Cu16Zn8Sn7CS32 [Cm, #8] by r2SCAN, harmonic => lowest Γ-point optical phonon frequency (r2SCAN, negative if imaginary) 56 1/cm, r2SCAN frequency of the highest-lying Γ phonon before the LO-TO correction 568 1/cm, DFT (r2SCAN) frequency of the lowest-lying period-doubling lattice mode (imaginary taken as negative) 47 1/cm, softest unstable phonon frequency calculated with the r2SCAN functional (negative, or 0 if there is none) 0 1/cm, phonon cutoff frequency from r2SCAN 569 1/cm, mean vibrational frequency from the r²SCAN functional 205 1/cm
TaCoIr [P63/mmc, #194] by r2SCAN meta-GGA => shear elastic modulus 129 GPa, Young's modulus of elasticity 335 GPa
potassium orthovanadate (K3VO4) [I-42m, #121], (0 0 1) face by HSE06, as a correction to r2SCAN+rVV10 (remark: the crystal distorts in a learned potential) => HSE06 depth of the valence band maximum below the vacuum level 5.45 eV, depth of the HSE06 conduction band minimum below the vacuum level -0.01 eV
Th3Pd2Si4(1 1 2) surface [C2/m, #12] by r2SCAN meta-GGA => E_vac − E_F 3.58 eV
Nd4Au5Zn3 [Pm, #6] by r2SCAN meta-GGA (remark: 4f moments left out) => net magnetic moment μ 0.00 μB per atom
Ba2CoMoO6 [Fm-3m, #225], neutral v(O) by r2SCAN meta-GGA => change in total cell magnetization due to one vacancy 0.00 μ_B
In6Se7 [P21/m] by HSE06 hybrid DFT => theoretical band gap 0.32 eV [expt.: band gap 0.77 eV (20 K, microtransmittance)]
TiWCu(1 0 3) surface [P4/nmm, #129] by r2SCAN meta-GGA => E_surf 2.59 J m-2
Sn2Te3 [R-3m, #166] by r2SCAN meta-GGA => shear elastic modulus 6 GPa, Young's modulus of elasticity 17 GPa
double perovskite NaLaMgTeO6 by r2SCAN meta-GGA => formation energy per atom -2.42 eV/atom
In5Bi2 [C2/m, #12] by r2SCAN meta-GGA => crystal density 7.95 g/cm3, E_hull (compound itself excluded from the hull) 93 meV atom⁻¹, atomisation energy per atom 2.32 eV/atom, D(E_F) 0.44 per eV per atom
BaSi2O2N2 [Pbcn, #60] by HSE06 hybrid DFT => theoretical band gap 4.46 eV [expt.: BaSi2O2N2 (phase not stated): band gap 6.6 eV]
ZnXe7I8F56 [C2/m], (010) surface by r2SCAN+rVV10 => E_surf 0.14 J m-2
ordered Hf0.5Ti0.5W2 [F-43m, #216] by r2SCAN meta-GGA (remark: with spin-orbit coupling) => E_hull (compound itself excluded from the hull) 63 meV atom⁻¹
CoGaGe2 [Cmcm], dilute Ta solute by r2SCAN meta-GGA => solution energy of Ta -0.35 eV, solution energy of Ta at the solubility limit 0.86 eV, ΔV per Ta atom 0.7 Å^3
Na2Ni3O5(1 0 0) surface [P-1, #2] by r2SCAN+U+rVV10 (remark: may be polar) => E_surf 1.46 J m-2
CaRh2Si [P63/mmc] by r2SCAN meta-GGA => K_0 134 GPa
BaCo2B2 [I4/mmm, #139] by r2SCAN meta-GGA => formation energy of the most stable exchange antisite pair 2.88 eV
Y5ZrN6 [C2/m], interstitial F by r2SCAN meta-GGA => interstitial fluorine binding energy 2.71 eV, relaxation volume of one F interstitial 12.3 Å^3, change in total magnetization of the cell upon insertion of one F atom 0.00 μ_B
Hf2MnCo5B2 [P4/mbm, #127] by r2SCAN meta-GGA => crystal density 10.66 g/cm3, E_hull (compound itself excluded from the hull) 0 meV atom⁻¹, atomisation energy per atom 5.67 eV/atom, D(E_F) 0.27 per eV per atom
Mo2AlC MAX phase [P63/mmc, #194], F(i) by r2SCAN meta-GGA => interstitial fluorine binding energy 1.77 eV, relaxation volume of one F interstitial 8.3 Å^3, change in total magnetization of the cell upon insertion of one F atom 0.00 μ_B
Ca2AuSi3(0 1 0) surface [Fmmm, #69] by r2SCAN meta-GGA => E_surf 1.21 J m-2
Hf3BN2 [Immm, #71] by r2SCAN meta-GGA => shear elastic modulus 181 GPa, Young's modulus of elasticity 434 GPa
Sr3Sn4Bi [I4/mcm, #140] by r2SCAN+rVV10 => formation energy per atom -0.73 eV/atom
Be2GeSiP4 [I-4] by r2SCAN+rVV10 => net magnetic moment μ 0.00 μB per atom
La3TiO(2 1 1) surface [Pm-3m, #221] by r2SCAN+rVV10 => E_surf 1.15 J m-2
MgSiAsP(0 1 3) surface [I212121, #24] by r2SCAN meta-GGA => E_surf 0.86 J m-2
LaAgPb [P63mc, #186] by r2SCAN meta-GGA => net magnetic moment μ 0.00 μB per atom
SrZn2P2 [P-3m1], neutral Sr vacancy by r2SCAN meta-GGA => change in total cell magnetization due to one vacancy 0.00 μ_B
Ge2TeSe [R-3m], (10-14) surface by r2SCAN+rVV10 => E_surf 0.32 J m-2
Ba12MnRu3O28 [P1, #1] by r2SCAN meta-GGA => average volume per atom 15.8 Å3/atom
scheelite-type rubidium pertechnetate [I41/a, #88] by r2SCAN meta-GGA => hole polaron level above the VBM 2.16 eV, self-trapping energy E_ST of a hole 0.781 eV